Simulation summary

Ga₃P₂Sb (I4̄m2), +0.8% biaxial strain in the (001) plane
functional: DFT-r2SCAN
calculated band gap: 0.78 eV
observed: Ga3P2Sb (alloy, F-43m): band gap = 1.65 eV (film)

TiTaNbRu₃ (P4mm)
functional: vdW-DF-C09
near-Fermi-level density of states (DOS, window half-width ≈ 0.2 eV): 0.791 states/eV per atom